Computed values

crystal; symmetry; case; theory; remark; result; measured
AgSbSe2; P4/mmm, No. 123; +0.75% [110] uniaxial strain; DFT (LDA); -; "D(E) averaged from about 0.2 eV below to about 0.2 eV above E_F 0.274 states/eV per atom; mean carrier speed at the Fermi energy 4.390 10⁵ m/s; elastic strain energy 0.509 meV per atom; tension-positive uniaxial stress 0.953 GPa"; -
ordered Cd0.5Zn0.5Se; P3m1, No. 156; -; AM05; -; ΔE_f -0.55 eV per atom; -
LuYAu2Bi4; P4mm, No. 99; -; DFT-PBE; -; frequency of the lowest Γ-point optical mode (negative values denote imaginary frequencies) 29.95 1/cm; -
HfNbN2; P4/mmm, No. 123; -; rev-vdW-DF2; -; "D(E) averaged from about 0.2 eV below to about 0.2 eV above E_F 0.417 states/eV per atom; mean carrier speed at the Fermi energy 8.784 10⁵ m/s"; -
NiIn2S4; Fd-3m; -2.25% uniaxial strain along [111], other dimensions held; DFT-PBEsol; -; theoretical E_g 0.00 eV; -
InAlCdO4; R3m, No. 160; -; DFT-HSE06; -; theoretical E_g 2.40 eV; -
AsF5; I4/m, No. 87; (001) in-plane biaxial strain of +0.5%; HSE06@PBE; -; theoretical E_g 5.78 eV; -
Cd3SeTe2; I-4m2; -0.8% biaxial strain in the (001) plane; PBE0@PBE; doubtful: the k-mesh, or the interpolation on it, may be too coarse; theoretical E_g 1.99 eV; -
GaBAl2N4; P3m1, No. 156; -; AM05; -; m_h* (harmonic average over directions) 0.717 m_0; -
HfZrNbN3; I4mm, No. 107; (110) in-plane biaxial strain of +1%; DFT-r2SCAN; -; (110) out-of-plane strain -0.380 %; -
CoNiGeSi; Pmm2, No. 25; -; WC; doubtful: it includes the strain energy of another functional's geometry; ΔE_f -0.31 eV per atom; -
Al7PAs6; R3m, No. 160; +1.2% [0001] uniaxial strain; DFT-PBE; -; ⟨ε_⊥⟩ -0.227 %; -
SnSiO4; Pmn21; +1% biaxial strain in the (001) plane; DFT-PBE; -; "lattice constant a 3.016 angstrom; b-axis length 9.277 angstrom; lattice constant c 4.427 angstrom; theoretical density 5.653 g/cm3; average nearest-neighbor distance 1.876 angstrom; shortest O–X distance (X in the first shell) 1.778 angstrom"; -
Sc2In2GaN5; Cm, No. 8; +1.5% [100]/[010] shear strain; DFT-PBEsol; -; theoretical minimum vertical band gap 1.923 eV; -
In2CrO6; P-31m, No. 162; -1.5% [0001] uniaxial strain; DFT-PBEsol; -; "elastic strain energy 1.636 meV per atom; tension-positive uniaxial stress -2.895 GPa"; -
rock-salt SiC; -; -; PW91; -; cell volume per atom 8.5 A^3/atom; SiC (R3m): volume = 10.35 Å³/atom (diffraction)
ordered AlP0.5As0.5; P3m1, No. 156; -; DFT-r2SCAN; -; cell volume per atom 21.7 A^3/atom; -
demicheleite-(Cl) (BiSCl); -; (001) in-plane biaxial strain of -1.5%; PBE+D3(BJ); -; cell volume per atom 25.1 A^3/atom; unstrained BiSCl (Pnma): volume = 25.79 Å³/atom (diffraction)
MnCo7; P4/mmm, No. 123; -; DFT-r2SCAN; doubtful: it includes the strain energy of another functional's geometry; ΔE_f 0.04 eV per atom; -
ordered Mg0.375Zn0.625O; Imm2, No. 44; (010) in-plane biaxial strain of +1.5%; HSE06@PBE; -; theoretical E_g 3.20 eV; -
RhCo; P3m1, No. 156; ordered P3m1 structure with 12% unlike-atom pairs; PW91; doubtful: it includes the strain energy of another functional's geometry; ΔE_f 0.09 eV per atom; -
Ba2ZrTiO6; P4/mmm, No. 123; -; DFT-PBEsol; -; "lattice constant a 4.106 angstrom; lattice constant c 8.141 angstrom; theoretical density 6.169 g/cm3; average nearest-neighbor distance 2.175 angstrom; shortest O–X distance (X in the first shell) 1.940 angstrom; longest O bond length in the first coordination shell 2.130 angstrom"; -
Li2MnCoP2; P-4m2; +0.5% biaxial strain in the (001) plane; DFT-PBEsol; -; "D(E) averaged from about 0.2 eV below to about 0.2 eV above E_F 0.534 states/eV per atom; elastic strain energy 0.390 meV per atom; average in-plane stress (tensile positive) 1.001 GPa"; -
In4CN3; Pm-3m, No. 221; -; DFT-PBEsol; -; "Poisson's ratio (Voigt–Reuss–Hill average) 0.264; polycrystalline longitudinal elastic wave velocity v_l 5.932 km/s; polycrystalline transverse sound velocity 3.359 km/s; Debye temperature from elastic constants 475.4 K"; -